DFT results

## VO2 in I41/amd
DFT (PBEsol) results
net spin moment: 0.33 μB per atom

## Heusler Co$_2$MnGa in No. 225
r2SCAN meta-GGA results
net spin moment: 1.09 μB per atom
measured: saturation moment per atom 1.012 μB (L21 full Heusler (Cu2MnAl type), magnetometry)

## Mo3ReS5Se3 in P3m1, #156
optB88-vdW results
net spin moment: 0.00 μB per atom

## palladium chromium oxide PdCrO$_2$ in No. 12, [010] axis strained uniaxially by +1.5%
HSE03 results
net spin moment: 0.00 μB per atom